Simulation summary

DFT-PBEsol run on Ni2P (I4/mcm), at 8 GPa finished: atomic volume = 11 Å³ per atom [measured: Ni2P (P-62m) at ambient pressure: volume = 11.17 Å³/atom (diffraction)]